Compound; Space group; Case; Theory; Remark; Result; experimental value
BiTlSeTe; R3m, no. 160; (112̄0) face, 4.4 Å thick layer; PBE0@PBE; -; calculated Eg^dir 2.529 eV; -
FeAl; Pm-3m; Si substituting for Al, 1 in 16; PBEsol; doubtful: it includes the strain energy of another functional's geometry; substitution energy E_sub -0.87 eV; -
Zr₃HfSr₄O₁₂; P4/m, no. 83; -; SevenNet-0 (machine-learned potential); -; mean atomic volume 14.3 A^3/atom; -
W₃GeSi₅; Fmm2, no. 42; (010) face, 6.8 Å thick layer; PBEsol; -; average DOS within approximately ±0.2 eV of the Fermi level 0.693 states/eV per atom; -
matlockite PbFCl; -; (100) face, 8.0 Å thick layer; PBE; -; E_surf 0.24 J m⁻²; -
Fe8PbSbAs2; I4mm; -; PBEsol; -; calculated Eg 0.00 eV; -
CsBr; I4/mmm, no. 139; with -1.5% equibiaxial strain applied parallel to (001); PBE; -; "unit-cell edge length a 5.145 Å; c-axis length 7.433 Å"; -
BaTe; -; (110) thin film, ca. 10 Å thick; LDA; -; calculated Eg 1.44 eV; -
gamma-Zn₁₁Co₂; -; neutral Co vacancy defect, 26-atom supercell; PBEsol; -; "mean outward displacement of first-shell atoms from the defect site -0.009 Å; displacement d_max of the most displaced host atom 0.086 Å"; -
InPd₂Sr₂; C2/c, no. 15; Pb at the In position, 25% Pb doping; PBEsol; -; average DOS within approximately ±0.4 eV of the Fermi level 0.476 states/eV per atom; -
ordered In₀.₅Ga₀.₅N; Pmn2₁, no. 31; (100) face, 10.2 Å thick layer; PET-OMat-S+D3(BJ) (machine-learned potential); -; E_surf 1.59 J m⁻²; -
InRbS₂; I4/mcm, no. 140; neutral native In interstitial, 32-atom supercell; r2SCAN; -; displacement d_max of the most displaced host atom 1.392 Å; -
Co2CrSi; Fm-3m; -; LDA; -; "average DOS within approximately ±0.4 eV of the Fermi level 0.829 states/eV per atom; spin polarization near the Fermi level 47.45 %; largest local magnetic moment (spin contribution) 1.867 μ_B"; -
Al5GaAs2Sb4; C2; -; LDA; -; ΔEf -0.22 eV per atom; -
L12 NiAu₃; -; (111) face, 9.2 Å thick layer; PBEsol; -; E_surf 1.14 J m⁻²; -
Zn6SeSTe4; C2; -; Stillinger-Weber (force field); -; mean atomic volume 26.0 A^3/atom; -
ordered TaAs₀.₅P₀.₅; Imm2, no. 44; (100) face, 8.4 Å thick layer; PBE; -; vacuum work function 4.74 eV; -
GeI₂; -; ultrathin sheet; HSE06; -; electron affinity 3.42 eV; -
rock-salt CaTe; -; -; LDA; -; ΔEf -1.71 eV per atom; formation enthalpy -65 kcal/mol (NaCl type, 298 K)
ordered In₀.₅Ga₀.₅S; Pmn2₁, no. 31; (100) face, 3.8 Å thick layer; r2SCAN; -; E_surf 0.35 J m⁻²; -
HfSnSi2O8; P1; -; LDA; doubtful: it includes the strain energy of another functional's geometry; ΔH_mix relative to SnSiO₄ (C2) and HfSiO₄ (C2) 9.285 meV/atom; -
Pd₃B; Pnma, no. 62; (001) face, 7.2 Å thick layer; r2SCAN+rVV10; doubtful: it includes the strain energy of another functional's geometry; E_surf 1.81 J m⁻²; -
CaSrPCl; P4/mmm, no. 123; (110) face, 15.2 Å thick layer; rSCAN; -; E_vac − E_VBM 3.49 eV; -
HgCsBr₃; Pm3̄m, no. 221; -; HSE06; -; calculated Eg 0.00 eV; HgCsBr3 (trigonal noncentrosymmetric, P32): band gap 3.0 eV (powder, UV-vis diffuse reflectance)
TiLaSi₂; Pmn2₁, no. 31; (110) face, 10.1 Å thick layer; PBEsol; -; E_surf 1.17 J m⁻²; -
ordered In₀.₅Ga₀.₅Se; P3̄m1, no. 164; ultrathin sheet, 3 layers thick; HSE06@PBE; -; calculated Eg^dir 1.508 eV; -
TiWTe₃Se; -; ultrathin sheet; LDA; doubtful: it includes the strain energy of another functional's geometry; alloy formation energy referenced to the corresponding WTiTe₄ and WTiSe₄ sheets -15.35 meV/atom; -
γ-TaNO; -; (001) face, 6.4 Å thick layer; PBE; doubtful: it includes the strain energy of another functional's geometry; E_surf 1.04 J m⁻²; -
NaLi7HfO6; P1; -; PBEsol; -; electron effective mass 0.60 mₑ; -
NbKS₂; P6₃/mmc, no. 194; (112̄0) face, 6.8 Å thick layer; HSE06@PBE; doubtful: the step to a band edge, which was taken from another method's bands, may not hold here; calculated Eg^dir 0.397 eV; -
In4SbAsP2; P-42m; -; LDA; doubtful; "Voigt–Reuss–Hill shear modulus 23.00 GPa; polycrystalline Young's modulus (Hill) 61.21 GPa; ν_VRH 0.330; hardness (Vickers, empirical estimate) 3.474 GPa; polycrystalline longitudinal sound velocity 4.107 km/s; polycrystalline transverse sound velocity 2.067 km/s"; -
sphalerite ZnSe; -; (110) face, 10.1 Å thick layer; Stillinger-Weber (force field); -; E_surf 0.95 J m⁻²; surface energy 0.6 J/m² ((110) face, fracture energy, fracture experiments)